DFT results

Q: What does DFT (PBEsol) give for Al3 Ru2 Ti3 (space group Pmm2) (+1.6% uniaxial strain along [100], other dimensions held)?
A: The calculated energy band gap is 0.0 eV.

Q: What does HSEsol give for a freestanding sheet of Mg1 O2 Sn1 (+1.5% uniaxial strain along a shortest lattice vector)?
A: The calculated energy band gap is 3.3 eV.

Task: estimate the GW (G0W0 from PBEsol) result for O4 Si1 Zr1 (space group Pmmn).
Answer: calculated energy band gap 4.0 eV
As measured, O4 Si1 Zr1 (body-centred tetragonal, I41/amd) has a band gap of 6.5 eV (approximate).

Task: estimate the r2SCAN meta-GGA result for Ir1 Pd1 Si2 (space group Pmn2₁) (-1.5% biaxial strain in the (001) plane).
Answer: calculated energy band gap 0.0 eV

Q: What does DFT-LDA give for ordered CdS₀.₂₅Se₀.₇₅ (space group P4/mmm)?
A: The calculated energy band gap is 0.0 eV.

Task: estimate the HSE06@PBE result for Al1 Ga1 O3 (space group R3c) (+3% uniaxial strain along [0001]).
Answer: calculated energy band gap 5.5 eV
Experiment gives Al1 Ga1 O3 (alloy, R-3c) a band gap of 6.45 eV (film, XPS energy-loss onset).

Q: What does DFT (PBE) give for Cd1 S1 Se1 Te2 Zn3 (space group Cm)?
A: The calculated energy band gap is 0.7 eV.

Task: estimate the HSE06@PBE result for O5 Pd1 Se2 (space group C2/c) (-3% biaxial strain in the (010) plane, other dimensions held).
Answer: calculated energy band gap 2.4 eV